Simulation summary

ordered Sn0.75Ge0.25Te2 (P2/m, #10) was studied in DFT-LDA, where its mean atomic volume equals 29.0 Å3/atom.

Within PET-OMat-S (machine-learned potential), NdS (Fm-3m) (+2% biaxial strain in the (001) plane) is found to have a mean atomic volume of 24.6 Å3/atom. Experimentally, unstrained NdS (Fm-3m) has a volume of 22.92 Å³/atom (diffraction).

Within PET-OMat-S (machine-learned potential), In3P2As (Imm2, #44) ([100] axis strained uniaxially by +1.5%) is found to have a mean atomic volume of 27.7 Å3/atom.

Within PET-MAD-S 1.6 (machine-learned potential), ordered Hf0.25Zr0.75O2 (I-42m, #121) ([110] axis strained uniaxially by -2%) is found to have a mean atomic volume of 11.2 Å3/atom.

Within DFT (PBE), Tl2SnPbI6 (P4/m, #83) is found to have a mean atomic volume of 46.6 Å3/atom.

ordered CuIn0.5Ga0.5O2 (P-3m1, #164) ((0001)-plane biaxial strain: -2.4%) was studied in MACE-MPA-0+D3(BJ) (machine-learned potential), where its mean atomic volume equals 12.2 Å3/atom.

Within MACE-MPA-0 (machine-learned potential), ordered Sn0.5Ge0.5N (I-42d, #122) (at a pressure of 16 GPa) is found to have a mean atomic volume of 13.1 Å3/atom.

Ti3AlN4 (R-3m, #166) was studied in DFT (r2SCAN), where its mean atomic volume equals 9.2 Å3/atom.

Within DFT (PBEsol), Ti2Nb3N5 (C2/m, #12) ([100] axis strained uniaxially by +2%) is found to have a mean atomic volume of 10.1 Å3/atom.

CrO2 (P42nm, #102) was studied in PET-OMat-S (machine-learned potential) (remark: not the ground state), where its mean atomic volume equals 10.0 Å3/atom. Experimentally, CrO2 (P42/mnm) has a volume of 9.50 Å³/atom (diffraction).

GeSi2N4 (Cc, #9) ([001] axis strained uniaxially by -3%) was studied in GFN1-xTB (tight binding), where its mean atomic volume equals 10.7 Å3/atom.

Within MACE-MPA-0+D3(BJ) (machine-learned potential), ZnSnO3 (R3m, #160) is found to have a mean atomic volume of 12.1 Å3/atom.

TlInP2 (R3m, #160) was studied in MACE-MPA-0+D3(BJ) (machine-learned potential), where its mean atomic volume equals 26.5 Å3/atom.

rutile NbO2 was studied in DFT (r2SCAN), where its mean atomic volume equals 11.8 Å3/atom. Experiment gives NbO2 (I41/a) a volume of 11.71 Å³/atom (diffraction).

NaCl (P63/mmc, #194) was studied in PET-MAD-S 1.6 (machine-learned potential), where its mean atomic volume equals 22.5 Å3/atom. Experiment gives NaCl (Fm-3m) a volume of 22.43 Å³/atom (298 K, diffraction).

Within PET-OMat-S+D3(BJ) (machine-learned potential), Y3Sc4N7 (C2/m, #12) ((001)-plane biaxial strain: -1.2%) is found to have a mean atomic volume of 12.4 Å3/atom.

Sb2PAsS6 (Cm) was studied in PBE+D3(BJ), where its mean atomic volume equals 24.3 Å3/atom.

Within PET-OMAD-S (machine-learned potential), CoNiSi2 (Pmc21, #26) is found to have a mean atomic volume of 11.6 Å3/atom.

Sr2HfSnO6 (P4/m, #83) ((001)-plane biaxial strain: +1%) was studied in DFT (PBEsol), where its mean atomic volume equals 13.6 Å3/atom.

Within DFT (PBE), TiVCo2Si2 (Pmn21, #31) ((001)-plane biaxial strain: +0.75%) is found to have a mean atomic volume of 12.6 Å3/atom.

Within DFT (PBEsol), ReO3-type WO3 ((001)-plane biaxial strain: +1%) is found to have a mean atomic volume of 14.0 Å3/atom. Measurements on unstrained WO3 (P21/c) find a volume of 13.24 Å³/atom (diffraction).

Cu3Ga (Pm-3m, #221) was studied in SevenNet-0 (machine-learned potential), where its mean atomic volume equals 12.5 Å3/atom.

Ge3N4 (P31c) was studied in PET-OMAD-S (machine-learned potential), where its mean atomic volume equals 12.4 Å3/atom.

NaPSeTe (P3m1, #156) (at a pressure of 3 GPa) was studied in DFT (PBE), where its mean atomic volume equals 29.4 Å3/atom.

Ge3Sb4 (P31c, #159) was studied in DFT (PBEsol), where its mean atomic volume equals 30.3 Å3/atom.

Within DFT (PBEsol), LaVO3 (Pm-3m, #221) (remark: not the ground state) is found to have a mean atomic volume of 11.3 Å3/atom. Measurements on it find a volume of 11.96 Å³/atom (diffraction).

B2 AuCd (Pm-3m, #221) was studied in PET-OMat-S (machine-learned potential), where its mean atomic volume equals 19.5 Å3/atom. When it is measured, the volume is 18.30 Å³/atom (diffraction).

GeTiO4 (F-43m, #216) was studied in AM05, where its mean atomic volume equals 22.7 Å3/atom.

Within DFT (PBE), cubic perovskite SrCoO3 (Pm-3m) (spins ferromagnetic) is found to have a mean atomic volume of 11.3 Å3/atom. As measured, SrCoO3 (Pm-3m) has a volume of 11.23 Å³/atom (diffraction).

VNbC2 (Fd-3m, #227) was studied in DFT (PBEsol), where its mean atomic volume equals 9.9 Å3/atom.

Within DFT-LDA, Au2Zn (Fd-3m) is found to have a mean atomic volume of 17.7 Å3/atom.

Within MACE-MPA-0 (machine-learned potential), FeIrNi2 (Fm-3m, #225) is found to have a mean atomic volume of 12.5 Å3/atom.